Simulation summary

[DFT (LDA)] Ca1 Ni3 Si2 (P6/mmm, hexagonal): density of states within about 0.2 eV of the Fermi level = 0.629 states/eV per atom
[DFT (LDA)] C1 N2 Nb1 Ti3 (Imm2, orthorhombic), on the lattice of Hf3NbCN2: density of states within about 0.2 eV of the Fermi level = 0.640 states/eV per atom
[DFT-PBEsol] Se3 Ta2 (P2_1/m, monoclinic), +1.5% biaxial strain in the (100) plane, other dimensions held: density of states within about 0.2 eV of the Fermi level = 0.420 states/eV per atom, energy relative to the unstrained cell = 6.035 meV/atom, mean in-plane stress, positive in tension = 3.135 GPa
[DFT (LDA)] Cu1 V7 (I4/mmm, tetragonal): density of states within about 0.2 eV of the Fermi level = 1.223 states/eV per atom
[WC] Lu2AsTe (P63/mmc): density of states within about 0.2 eV of the Fermi level = 0.415 states/eV per atom
[HSEsol] PdS2 (Pnnm), +3.6% biaxial strain in the (100) plane: density of states within about 0.2 eV of the Fermi level = 0.407 states/eV per atom
[LDA+SOC] VN4 (P-1) (remark: not the ground state): density of states within about 0.2 eV of the Fermi level = 0.436 states/eV per atom, largest spin moment on one atom = 1.406 μB, largest orbital moment on one atom, in size = 0.024 μB
[vdW-DF-cx] Cu1 Sr1 (P6_3/mmc, hexagonal): density of states within about 0.2 eV of the Fermi level = 0.513 states/eV per atom, shear modulus (Hill average) = 11.68 GPa, Young's modulus (Hill average) = 31.28 GPa, elastic constant C11 = 66.82 GPa, elastic constant C12 = 31.43 GPa, elastic constant C13 = 14.25 GPa
[DFT-r2SCAN] L12 TiPd3 (Pm-3m), -3.6% uniaxial strain along [111], other dimensions held: density of states within about 0.2 eV of the Fermi level = 0.461 states/eV per atom, mean Fermi velocity = 2.421 10⁵ m/s, energy relative to the unstrained cell = 24.15 meV/atom, uniaxial stress, positive in tension = -14.98 GPa
[DFT-PBEsol] Mo1 Nb2 O6 (P-31m, trigonal): density of states within about 0.2 eV of the Fermi level = 0.701 states/eV per atom
[DFT (LDA)] Te2 V5 (I4/mmm, tetragonal), on the lattice of V5Se2: density of states within about 0.2 eV of the Fermi level = 0.909 states/eV per atom
[r²SCAN+rVV10] Al1 Pt1 (R-3m, rhombohedral): density of states within about 0.2 eV of the Fermi level = 0.338 states/eV per atom, mean Fermi velocity = 8.891 10⁵ m/s
[HISS+SOC] Ru2CoNiAl4 (P4mm), on the lattice of Ru2PtNiAl4: density of states within about 0.2 eV of the Fermi level = 0.213 states/eV per atom
[DFT (LDA)] O6 Ti2 W1 (C2, monoclinic): density of states within about 0.2 eV of the Fermi level = 0.697 states/eV per atom, largest spin moment on one atom = 0.000 μB
[mBEEF] Cr3 Fe5 (Cmmm, orthorhombic) (remark: doubtful): density of states within about 0.2 eV of the Fermi level = 0.816 states/eV per atom, spin polarisation near the Fermi level = -38.49 %, largest spin moment on one atom = 2.332 μB
[DFT-PBEsol] O3 Ru1 Sr1 (P6_3mc, hexagonal): density of states within about 0.2 eV of the Fermi level = 0.648 states/eV per atom, shear modulus (Hill average) = 21.13 GPa, Young's modulus (Hill average) = 57.60 GPa, elastic constant C11 = 109.1 GPa, elastic constant C12 = 48.11 GPa, elastic constant C13 = 12.92 GPa; vs lab value: O3 Ru1 Sr1 (Pnma): shear modulus 60.1 GPa (sound velocities), Young's modulus 161 GPa (sound velocities)